Crystal  Symmetry  System  measured  Method  Remark  Result
YSF  Pnma  -  -  WC  -  calculated band gap 2.7 eV
ReTiMo2Te8  Pmm2  -  -  M06-SX  -  largest spin moment on one atom 0.739 μB
cinnabar-type HgO  -  -  HgO (Pnma): band gap 2.19 eV (photoconductivity)  TASK  -  calculated band gap 2.0 eV
rock-salt AlN  -  +3.6% shear strain between [110] and [001]  unstrained AlN (adamantine, P63mc): band gap 6.2 eV (300 K)  DFT (LDA)  -  calculated band gap 4.1 eV
MgNi intermetallic  P4/mmm  -  -  PET-OMat-S (machine-learned potential)  -  formation energy -0.1 eV per atom
sodium iridium telluride NaIrTe$_2$  P6$_3$/mmc  -1.5% biaxial strain in the (0001) plane  -  DFT (PBEsol)  -  volume 25 Å³ per atom
Mg2ZnCd3Se4Te2  P1  -  -  DFT (PBEsol)  doubtful  hole mass (harmonic mean over directions) 0.259 m_e
scheelite-type WBaO$_4$  -  +2% biaxial strain in the (001) plane  unstrained WBaO4 (I41/a): static permittivity 8.4 (powder, microwave permittivity measurement)  DFT (PBEsol)  -  static dielectric constant 10
Ti$_2$HfSn intermetallic  Cmcm  -  -  DFT (PBEsol)  -  bulk modulus 122 GPa
InAgSiS$_4$  I$\bar{4}$  -  -  hybrid DFT (HSE06)  -  calculated band gap 2.8 eV
WRu$_2$Cu intermetallic  P4/mmm  -  -  mBEEF  -  density of states within about 0.2 eV of the Fermi level 1.138 states/eV per atom; mean Fermi velocity 3.931 10⁵ m/s
In$_4$NP$_2$As  R3m  at 8 GPa  -  DFT (PBEsol)  -  lowest optical phonon at the zone centre (negative if imaginary) 23.99 cm⁻¹
TaNbRuCu intermetallic  P2/m  -  -  MACE-MPA-0 (machine-learned potential)  -  volume 15 Å³ per atom
hafnium indium nitride Hf$_2$InN$_2$  P2/m  -  -  HSE06+D3(BJ)  doubtful: the cell and its end members may not have kept one structure  energy of mixing from In3N2 and Hf3N2 in the R-3m structure -111.9 meV/atom
copper yttrium selenide CuYSe$_2$  P3m1  -  -  DFT (PBEsol)  without LO-TO splitting  highest zone-center phonon frequency 251 cm⁻¹
WPt$_2$ intermetallic  Immm  +3% biaxial strain in the (001) plane, other dimensions held  -  hybrid DFT (HSE06)  without LO-TO splitting  highest zone-center phonon frequency 181 cm⁻¹